β-NaFeO2-type lithium thioindate, neutral indium vacancy, supercell size: 32 atoms by DFT (r2SCAN) => mean radial displacement of the defect's first coordination shell (positive outward) -0.498 angstrom, max. displacement of host atoms 1.765 angstrom
Sc4AsSb3 [No. 65], germanium atom occupying an arsenic lattice site, 1 out of 4 by DFT (r2SCAN) => length of lattice vector a 8.209 angstrom, b-axis length 11.57 angstrom, unit-cell parameter c 4.080 angstrom, mean dopant-site bond length (CN = 6) 2.797 angstrom, ΔV_atom/V_atom 0.211 %
Ca3Mg4Sc [No. 123] by DFT-PBEsol => electronic DOS in a window of about ±0.4 eV centered on the Fermi energy 0.922 states/eV per atom
CaPdSi [No. 14], platinum atom occupying a palladium lattice site, 1 out of 8 by DFT-PBEsol => electronic DOS in a window of about ±0.4 eV centered on the Fermi energy 0.381 states/eV per atom
ε-indium monoselenide, ruthenium atom occupying a selenium lattice site (site 1 of 2), 1 out of 16 by DFT (LDA) (remark: doubtful: it includes the strain energy of another functional's geometry) => ΔE_sub 4.3 eV
SrSnO3 [Imma], V substituting for Sn, 1 in 6 by DD-RSH-CAM => theoretical highest occupied to lowest unoccupied eigenvalue gap 5.511 eV, total spin moment ms of the cell 1 μ_B, maximum spin magnetic moment on a single atom 0.893 μ_B
InAl2PAs2 [No. 12] by DFT (r2SCAN) => average volume per atom 19 Å^3/atom
L12 Fe3Ga [No. 221], zirconium atom occupying a gallium lattice site, 1 out of 8 by DFT (LDA) => electronic DOS in a window of about ±0.4 eV centered on the Fermi energy 0.942 states/eV per atom, spin polarisation of the electronic states near the Fermi level -24.59 %, total spin moment ms of the cell 51.03 μ_B, maximum spin magnetic moment on a single atom 2.178 μ_B
manganese mononitride (MnN) [No. 139], phosphorus atom occupying a nitrogen lattice site, 1 out of 16 by PET-OMat-S (machine-learned potential) (remark: doubtful) => ΔE_sub 2.1 eV
Cd4SeTeS2 [No. 38] by Stillinger-Weber (force field) => G_VRH 31.13 GPa, Young's modulus (Voigt–Reuss–Hill average) 78.27 GPa, frequency of the highest optical mode at Γ in the computed cell 364.4 cm^-1, ΔE_mix vs. Amm2 Cd4SeTe3 and Amm2 Cd4SeS3 22.27 meV/atom, Poisson's ratio (Voigt–Reuss–Hill average) 0.257, polycrystalline longitudinal sound velocity 4.197 km s⁻¹
ZrAsS [Immm] by hybrid DFT (HSE06) (remark: doubtful: it includes the strain energy of another functional's geometry) => formation energy -1.4 eV/atom
scheelite-type calcium molybdate (001) surface [No. 88], t_film = 5.7 Å by WC => theoretical energy gap 3.6 eV; vs observed: bulk CaMoO4 (tetragonal scheelite, I41/a): band gap 4.5 eV (single crystal, optical absorption)
HfSSe [No. 8] by r2SCAN+rVV10+SOC (remark: doubtful: it includes the strain energy of another functional's geometry) => formation energy -1.7 eV/atom
RuAgCu2 (11-20) surface [No. 156], t_film = 4.0 Å by PET-OMat-S (machine-learned potential) => γ_surf 1.5 J m⁻²
ScZrRuGa (110) surface [No. 99], t_film = 6.9 Å by r2SCAN+SOC => γ_surf 1.8 J m⁻²
YCuP (110) surface [No. 109], t_film = 5.5 Å by DFT (LDA) => electron affinity χ 3.7 eV